| compound | symmetry | system | theory | remark | result | experimental value |
|---|---|---|---|---|---|---|
| trigonal Nb<sub>4</sub>Se<sub>5</sub>Te<sub>3</sub> | P3m1, No. 156 | - | PBE+D3(BJ) | doubtful | average DOS within approximately ±0.4 eV of the Fermi level 0.777 states/eV per atom | - |
| NbW2MoSe8 | Pmm2 | - | PBEsol | doubtful: the average over energy may be far from the value at the Fermi level itself, and can even change the other way | average DOS within approximately ±0.4 eV of the Fermi level 0.256 states/eV per atom | - |
| Hf3WO8 | C222 | - | LAK | doubtful: a missing or small moment may come from starting with too little spin, or none | average DOS within approximately ±0.4 eV of the Fermi level 0.566 states/eV per atom | - |
| Sn2Si4C5Ge | Pm | +1.2% uniaxial strain along [100] | PBEsol | - | average DOS within approximately ±0.4 eV of the Fermi level 0.096 states/eV per atom; strain energy 1.125 meV/atom; tension-positive uniaxial stress 2.293 GPa | - |
| ZrTi3Si4 | Pm | +1% biaxial strain in the (100) plane | LDA | - | average DOS within approximately ±0.4 eV of the Fermi level 0.401 states/eV per atom | - |
| tetragonal Ba<sub>5</sub>Ge<sub>3</sub>H | I4/mcm, No. 140 | - | r²SCAN | doubtful | average DOS within approximately ±0.4 eV of the Fermi level 0.446 states/eV per atom | - |
| Co3Ni2Si10 | C2/m | - | r²SCAN+rVV10 | - | average DOS within approximately ±0.4 eV of the Fermi level 0.205 states/eV per atom | - |
| monoclinic ZrTiH<sub>2</sub> | Pm, No. 6 | biaxial ε<sub>∥</sub> = +1.5%, (001) plane | PBEsol | - | average DOS within approximately ±0.4 eV of the Fermi level 0.655 states/eV per atom | - |
| trigonal Sn<sub>2</sub>S<sub>3</sub>Te | P3m1, No. 156 | ε<sub>biax</sub> = +2.4% in the (0001) plane, all other strains zero | PBE+D3(BJ) | - | average DOS within approximately ±0.4 eV of the Fermi level 0.249 states/eV per atom; strain energy 10.26 meV/atom; mean in-plane normal stress in the tension-positive convention 2.777 GPa | - |
| monoclinic Ni<sub>5</sub>Ge<sub>3</sub> | C2/c, No. 15 | - | LDA | - | average DOS within approximately ±0.4 eV of the Fermi level 0.524 states/eV per atom | - |
| trigonal HfZrVN<sub>3</sub> | P3m1, No. 156 | - | PBE | doubtful | average DOS within approximately ±0.4 eV of the Fermi level 0.544 states/eV per atom | - |
| monoclinic ZrHfSi<sub>4</sub> | C2/m, No. 12 | - | r²SCAN | - | average DOS within approximately ±0.4 eV of the Fermi level 0.270 states/eV per atom | - |
| In4B4As3Sb5 | Pmm2 | -1.5% uniaxial strain along [100] | PBEsol | - | average DOS within approximately ±0.4 eV of the Fermi level 0.222 states/eV per atom; strain energy 0.460 meV/atom; tension-positive uniaxial stress -0.152 GPa | - |
| tetragonal MnZn<sub>3</sub> | P4/mmm, No. 123 | biaxial ε<sub>∥</sub> = +1.6%, (001) plane | MS2 | - | average DOS within approximately ±0.4 eV of the Fermi level 0.370 states/eV per atom; highest spin magnetic moment among all atomic sites 3.049 Bohr magnetons | unstrained MnZn3 (α): ordered moment 2.5 μB (for Mn, neutron diffraction) |
| fcc Co | - | ↑↓↑↓ spin stacking of (111) planes | WC | - | average DOS within approximately ±0.4 eV of the Fermi level 2.105 states/eV per atom; highest spin magnetic moment among all atomic sites 0.001 Bohr magnetons | Co (cubic close-packed (fcc), nanocrystalline, Fm-3m): ordered moment 1.8 μB (film, 21.6 nm, for Co, 300 K, SQUID magnetometry) |
| orthorhombic ZrSi | Cmmm, No. 65 | Cmmm starting structure | revPBE | - | average DOS within approximately ±0.4 eV of the Fermi level 0.531 states/eV per atom | - |
| Mo4AlS8 | F-43m | +0.75% biaxial strain in the (001) plane | PBE | doubtful: the average over energy may be far from the value at the Fermi level itself, and can even change the other way | average DOS within approximately ±0.4 eV of the Fermi level 0.373 states/eV per atom | - |
| trigonal Zr<sub>4</sub>Nb<sub>2</sub>C<sub>3</sub>N<sub>3</sub> | P-3m1, No. 164 | P-3m1-ordered, unlike-pair fraction 33% | PBE | - | average DOS within approximately ±0.4 eV of the Fermi level 0.297 states/eV per atom | - |
| monoclinic Hf<sub>3</sub>VS<sub>8</sub> | P2/m, No. 10 | ε_[010] = -1%, uniaxial | PBE+D3(BJ) | - | average DOS within approximately ±0.4 eV of the Fermi level 0.286 states/eV per atom; spin polarization near the Fermi level 74.89 %; highest spin magnetic moment among all atomic sites 1.046 Bohr magnetons; strain energy 0.898 meV/atom; tension-positive uniaxial stress -1.394 GPa | - |
| rhombohedral Ta<sub>2</sub>CrC<sub>2</sub> | R-3m, No. 166 | ↑↓↑↓ spin stacking of (11-20) planes | PW91 | - | average DOS within approximately ±0.4 eV of the Fermi level 0.579 states/eV per atom; highest spin magnetic moment among all atomic sites 1.394 Bohr magnetons | - |
| MoWAl2N4 | P3m1 | +0.75% uniaxial strain along [0001] | PBEsol | - | average DOS within approximately ±0.4 eV of the Fermi level 0.578 states/eV per atom; strain energy 0.816 meV/atom; tension-positive uniaxial stress 3.435 GPa | - |
| daubréelite (FeCr<sub>2</sub>S<sub>4</sub>) | - | under an applied pressure of 5 GPa | PBEsol | doubtful: the average over energy may be far from the value at the Fermi level itself, and can even change the other way | average DOS within approximately ±0.4 eV of the Fermi level 0.516 states/eV per atom; spin polarization near the Fermi level 79.22 % | - |
| SrHfFe2Ga10 | Pmmm | - | PBE | - | average DOS within approximately ±0.4 eV of the Fermi level 0.471 states/eV per atom | - |
| FeNiSn2 | P6/mmm | at 12 GPa | PBEsol | - | average DOS within approximately ±0.4 eV of the Fermi level 0.728 states/eV per atom; spin polarization near the Fermi level -30.24 %; highest spin magnetic moment among all atomic sites 1.497 Bohr magnetons | - |